1. Cu3N in Pm-3m: PBEsol longitudinal speed of sound in a polycrystal 5.455 km/s, transverse speed of sound in a polycrystal 2.575 km/s, elastic Debye temperature 363.7 K
2. NaKRbSb in #186: PBEsol longitudinal speed of sound in a polycrystal 3.011 km/s, transverse speed of sound in a polycrystal 1.762 km/s, elastic Debye temperature 172.2 K
3. Nb2FeIr3 in Cmmm: r2SCAN longitudinal speed of sound in a polycrystal 5.348 km/s, transverse speed of sound in a polycrystal 2.894 km/s, elastic Debye temperature 390.8 K
4. Cd7Pt3 in #229: SevenNet-0 (machine-learned potential) longitudinal speed of sound in a polycrystal 2.950 km/s, transverse speed of sound in a polycrystal 1.194 km/s, elastic Debye temperature 144.0 K
5. VTlN2 in #227: PET-MAD-S 1.6 (machine-learned potential) longitudinal speed of sound in a polycrystal 4.641 km/s, transverse speed of sound in a polycrystal 1.983 km/s, elastic Debye temperature 257.8 K
6. MgTlSbBr6 in #163: PBEsol longitudinal speed of sound in a polycrystal 2.341 km/s, transverse speed of sound in a polycrystal 1.167 km/s, elastic Debye temperature 120.4 K
7. TiSb in P213, on the lattice of ZrSb: PET-OMat-S (machine-learned potential) longitudinal speed of sound in a polycrystal 3.754 km/s, transverse speed of sound in a polycrystal 2.119 km/s, elastic Debye temperature 247.0 K
8. CuRuP in #216: PET-OMat-S (machine-learned potential) longitudinal speed of sound in a polycrystal 5.875 km/s, transverse speed of sound in a polycrystal 2.789 km/s, elastic Debye temperature 390.8 K
9. Ga2Ti6S in #225: MACE-MPA-0 (machine-learned potential) longitudinal speed of sound in a polycrystal 5.670 km/s, transverse speed of sound in a polycrystal 2.596 km/s, elastic Debye temperature 338.8 K
10. Mn2Zn5Ga in Pbam: r2SCAN longitudinal speed of sound in a polycrystal 4.878 km/s, transverse speed of sound in a polycrystal 2.799 km/s, elastic Debye temperature 385.7 K
11. rocksalt niobium carbide: MACE-MPA-0 (machine-learned potential) longitudinal speed of sound in a polycrystal 8.639 km/s, transverse speed of sound in a polycrystal 4.806 km/s, elastic Debye temperature 707.9 K; vs measured: Debye temperature 790 K (calorimetric, T³ term of the low-temperature heat capacity)
12. C15 W2Hf: PET-MAD-S 1.6 (machine-learned potential) longitudinal speed of sound in a polycrystal 4.288 km/s, transverse speed of sound in a polycrystal 2.454 km/s, elastic Debye temperature 308.0 K
13. SnMgLi2 in #216: SevenNet-0 (machine-learned potential) longitudinal speed of sound in a polycrystal 3.484 km/s, transverse speed of sound in a polycrystal 1.362 km/s, elastic Debye temperature 169.9 K
14. Au3Ge in Pm-3m: PBEsol longitudinal speed of sound in a polycrystal 3.061 km/s, transverse speed of sound in a polycrystal 0.739 km/s, elastic Debye temperature 97.06 K
15. Al2NiRh in #225: MACE-MPA-0 (machine-learned potential) longitudinal speed of sound in a polycrystal 6.198 km/s, transverse speed of sound in a polycrystal 3.028 km/s, elastic Debye temperature 431.1 K
16. ZnMgRb2F6 in #225, in the Rb2MgCdF6 lattice: PET-MAD-S 1.6 (machine-learned potential) longitudinal speed of sound in a polycrystal 4.605 km/s, transverse speed of sound in a polycrystal 2.656 km/s, elastic Debye temperature 355.6 K